First-principles data

PbCdSeTe (space group R3m)
functional: r²SCAN
calculated band gap: 0.28 eV

tetragonal Ge2ZrTiO6 (space group I4mm)
functional: DFT-LDA
volume: 12.7 Å³/atom

tetragonal ordered Zn0.5Cd0.5O (space group P4/mmm)
functional: RPBE
volume: 12.5 Å³/atom

Ge2InGaS5 (space group P3m1)
functional: DFT-LDA
volume: 19.2 Å³/atom

tetragonal CuIn3 (space group I4/mmm)
functional: GGA-PBEsol
formation energy: 0.16 eV/atom

zinc-blende GaSb (space group F-43m)
functional: PBE+D3
volume: 29.4 Å³/atom

ZnGeCrO4 (space group Pnma)
functional: PBE+U
largest spin moment on one atom: 3.740 μB

orthorhombic Ga2AlNP2 (space group Imm2), under 5 GPa pressure
functional: GGA-PBE
remark: without LO-TO splitting
highest zone-center phonon frequency: 550 cm-1

monoclinic Fe8Co5Ni3 (space group P2/m), -0.8% (001) biaxial strain
functional: GGA-PBEsol
net magnetic moment: 2.06 μB/atom

monoclinic ordered Si0.5Ge2.5N4 (space group Pm), uniaxial strain ε = -1.5% along [010]
functional: PET-MAD-S 1.6 (machine-learned potential)
volume: 11.9 Å³/atom

orthorhombic ordered W0.25Mo0.75Se2 (space group Pmm2), +0.75% (010) biaxial strain
functional: HSE06@PBE
calculated smallest direct gap: 1.628 eV

Mg2Pb (space group Fm-3m), +1.5% biaxial strain in the (001) plane
functional: GGA-PBE
lowest optical phonon at the zone centre (negative if imaginary): 158.3 cm⁻¹

rhombohedral MgZnSiGeO6 (space group R3)
functional: RPBE
mean electron effective mass: 0.32 m_e

bcc Mo
functional: MS2
volume: 15.6 Å³/atom
experiment: volume 15.58 Å³/atom (diffraction)

BiSbSeTe2, 2D slab, +3.2% in-plane uniaxial strain perpendicular to the shortest lattice vector
functional: RPBE+D3
calculated band gap: 0.59 eV

hexagonal ordered Si0.5Sn0.5 (space group P63/mmc)
functional: DFT-LDA
density of states within about 0.2 eV of the Fermi level: 0.522 states/eV per atom
mean Fermi velocity: 10.53 10⁵ m/s
energy relative to the Pmm2 structure: 271.0 meV/atom

zinc-blende FeN (space group F-43m)
functional: GGA-PBE
remark: doubtful
lattice constant a: 4.250 Å
density: 6.044 g/cm³
mean distance to the nearest neighbour: 1.840 Å
shortest distance from Fe to its first shell of neighbours: 1.840 Å
longest distance from Fe to its first shell of neighbours: 1.840 Å
experiment: a = 4.33 Å (γ″, zincblende)

ceria (CeO2) (space group Fm-3m), +1.5% biaxial strain in the (111) plane
functional: PBE+SOC
calculated band gap: 1.80 eV
experiment: unstrained CeO2 (cubic, Fm-3m): band gap 3.2 eV

orthorhombic ordered NiGe0.5Si0.5 (space group Pmc21), +2.4% (001) biaxial strain
functional: GGA-PBEsol
density of states within about 0.2 eV of the Fermi level: 0.317 states/eV per atom
energy relative to the unstrained cell: 10.80 meV/atom
mean in-plane stress, positive in tension: 5.687 GPa

4H-SiC (space group P63mc), initial space group P63mc
functional: GGA-PBE
remark: doubtful: it includes the strain energy of another functional's geometry
formation energy: -0.27 eV/atom
experiment: formation enthalpy -66.6 kJ/mol, or -0.345 eV/atom (4H)

tetragonal PbCaTi2O6 (space group P4/mmm)
functional: PET-OMat-S+D3(BJ) (machine-learned potential)
volume: 11.9 Å³/atom

Ta2WRu (space group P4/mmm), +3% uniaxial strain along [110]
functional: GGA-PBEsol
density of states within about 0.2 eV of the Fermi level: 0.450 states/eV per atom
energy relative to the unstrained cell: 11.93 meV/atom
uniaxial stress, positive in tension: 8.013 GPa

rock-salt ScSb
functional: GGA-PBEsol
remark: without LO-TO splitting
highest zone-center phonon frequency: 221 cm-1

hexagonal GaBP2 (space group P-6m2)
functional: rev-vdW-DF2
formation energy: 0.47 eV/atom

rhombohedral ordered In0.25Ga0.75P (space group R3m), [1-100] axis strained by +2.4%, remaining dimensions unchanged
functional: GGA-PBE
mean electron effective mass: 0.07 m_e

trigonal Mn2PCl (space group P3m1), ferromagnetic (0001) planes stacked antiferromagnetically
functional: GGA-PBEsol
remark: doubtful
lattice constant a: 2.997 Å
density: 4.934 g/cm³
mean distance to the nearest neighbour: 2.244 Å

tetragonal TiFe2Co2Ni7 (space group P-4m2), keeping the MnFe2Co2Ni7 lattice
functional: vdW-DF-cx
net magnetic moment: 0.89 μB/atom

trigonal ordered Cd0.5Zn0.5S (space group P3m1), [1-100] axis strained by -3.6%, remaining dimensions unchanged
functional: HSE06@PBE
calculated band gap: 2.44 eV

trigonal LuScMn2O6 (space group P-3m1)
functional: PET-OMat-S (machine-learned potential)
bulk modulus: 168 GPa

orthorhombic RbNaLi2O2 (space group Pmn21), [001] axis strained by +2.4%, remaining dimensions unchanged
functional: r²SCAN
hole mass (harmonic mean over directions): 2.210 m_e

ZrTaW2Mo4 (space group R-3m)
functional: EAM (force field)
volume: 16.6 Å³/atom

rhombohedral Ga3B2P3Sb2 (space group R3m), under 2 GPa pressure
functional: GGA-PBE
remark: doubtful: the k-mesh, or the interpolation on it, may be too coarse
density of states within about 0.2 eV of the Fermi level: 0.114 states/eV per atom